{"formula": "Ti0.75Cr0.25B2", "sg": "P6/mmm", "case": "random alloy", "xc": "r2SCAN", "ΔEf [eV atom⁻¹]": -0.90}
{"formula": "ordered Hf0.25Zr0.75O2", "sg": "P1", "xc": "r2SCAN", "ΔEf [eV atom⁻¹]": -3.74}
{"formula": "Sc4SbTe4", "sg": "C2/m", "xc": "r²SCAN+rVV10", "ΔEf [eV atom⁻¹]": -1.38}
{"formula": "Cr0.75V0.25", "sg": "Im-3m", "case": "random alloy", "xc": "r2SCAN", "ΔEf [eV atom⁻¹]": 0.03}
{"formula": "B0.033Ga0.967P", "sg": "P6_3mc", "case": "random alloy", "xc": "r2SCAN", "ΔEf [eV atom⁻¹]": -0.50}
{"formula": "Ag2CdSnSe2S2", "sg": "Fmm2", "xc": "r²SCAN+rVV10", "ΔEf [eV atom⁻¹]": -0.40}
{"formula": "Lu0.75La1.25O3", "sg": "Ia-3", "case": "random alloy", "xc": "r2SCAN", "ΔEf [eV atom⁻¹]": -3.71}
{"formula": "Hf0.75Re0.25", "sg": "P6_3/mmc", "case": "random alloy", "xc": "r2SCAN", "remark": "The cell didn't keep the structure that is given, since the atoms of one kind of site moved 0.46 Å together, its atoms lie 0.47 Å (rms) from their sites and it was strained by 11%, so its values are those of a distorted form", "ΔEf [eV atom⁻¹]": -0.07}
{"formula": "Zn0.743Cd0.257Te", "sg": "F-43m", "case": "random alloy", "xc": "r²SCAN+rVV10", "ΔEf [eV atom⁻¹]": -0.52}
{"formula": "8H-SiC", "sg": "P63mc", "xc": "r2SCAN", "ΔEf [eV atom⁻¹]": -0.30, "lab value": "SiC (phase not stated): formation enthalpy = -65.3 kJ/mol (298 K, marked uncertain)"}
{"formula": "Ga0.867Ru0.133As", "sg": "F-43m", "case": "random alloy", "xc": "r2SCAN", "ΔEf [eV atom⁻¹]": -0.33}
{"formula": "2H-MoSe2", "sg": "P63/mmc", "xc": "r²SCAN+rVV10", "ΔEf [eV atom⁻¹]": -0.76, "lab value": "formation enthalpy = -234.2 kJ/mol, or -0.8091 eV/atom (powder, 298.15 K, fluorine-combustion calorimetry)"}
{"formula": "InSb0.622As0.378", "sg": "F-43m", "case": "random alloy", "xc": "r²SCAN+rVV10", "ΔEf [eV atom⁻¹]": -0.25}
{"formula": "SrCuS0.267Te0.733F", "sg": "P4/nmm", "case": "random alloy", "xc": "r2SCAN", "ΔEf [eV atom⁻¹]": -2.16}
{"formula": "KTl2ReBr8", "sg": "P2/m", "xc": "r²SCAN+rVV10", "ΔEf [eV atom⁻¹]": -0.81}
{"formula": "SrSn2P2", "sg": "P-3m1", "xc": "r²SCAN+rVV10", "ΔEf [eV atom⁻¹]": -0.58}
{"formula": "LuMoO4", "sg": "C2/c", "xc": "r²SCAN+U", "ΔEf [eV atom⁻¹]": -2.88}
{"formula": "Sc0.125Gd0.875AlO3", "sg": "Pnma", "case": "random alloy", "xc": "r2SCAN", "ΔEf [eV atom⁻¹]": -3.56}
{"formula": "Ni0.125Mg0.875TiO3", "sg": "R-3", "case": "random alloy", "xc": "r²SCAN+U", "ΔEf [eV atom⁻¹]": -3.15}
{"formula": "Fe2VSe4", "sg": "Cm", "xc": "r²SCAN+rVV10", "ΔEf [eV atom⁻¹]": -0.52}
{"formula": "Sr2V0.125Ti0.875O4", "sg": "I4/mmm", "case": "random alloy", "xc": "r²SCAN+U", "ΔEf [eV atom⁻¹]": -3.33}
{"formula": "Sn0.5Ge0.5Se", "sg": "Pnma", "case": "random alloy", "xc": "r²SCAN+rVV10", "ΔEf [eV atom⁻¹]": -0.34}
{"formula": "W0.25Ta0.75", "sg": "Im-3m", "case": "random alloy", "xc": "r2SCAN", "ΔEf [eV atom⁻¹]": -0.04}
{"formula": "Zr2Si0.75Ir0.25", "sg": "I4/mcm", "case": "random alloy", "xc": "r2SCAN", "ΔEf [eV atom⁻¹]": -0.77}
{"formula": "SrMg4Ag2", "sg": "P4_2/mnm", "xc": "r2SCAN", "ΔEf [eV atom⁻¹]": -0.20}
{"formula": "AuCu3-type YbIn3", "xc": "r2SCAN", "ΔEf [eV atom⁻¹]": -0.48}
{"formula": "Ca2NiO4", "sg": "I4/mmm", "xc": "r²SCAN+U", "ΔEf [eV atom⁻¹]": -2.21}
{"formula": "Ba3Y2Cu2PtO10", "sg": "C2/m", "xc": "r2SCAN", "ΔEf [eV atom⁻¹]": -2.41}
{"formula": "CdSnAs0.2P1.8", "sg": "I-42d", "case": "random alloy", "xc": "r²SCAN+rVV10", "ΔEf [eV atom⁻¹]": -0.16}
{"formula": "BSb0.036N0.964", "sg": "P2_1/m", "case": "random alloy", "xc": "r²SCAN+rVV10", "remark": "The cell didn't keep the structure that is given, since its atoms moved up to 2.7 Å from their sites and it was strained by 63%, so its values are those of a distorted form", "ΔEf [eV atom⁻¹]": -1.27}
{"formula": "C11H16Ag4I4N4", "sg": "P2/c", "xc": "r²SCAN+rVV10", "ΔEf [eV atom⁻¹]": -0.13}
{"formula": "SbAs2P", "sg": "Pm", "xc": "r²SCAN+rVV10", "ΔEf [eV atom⁻¹]": 0.08}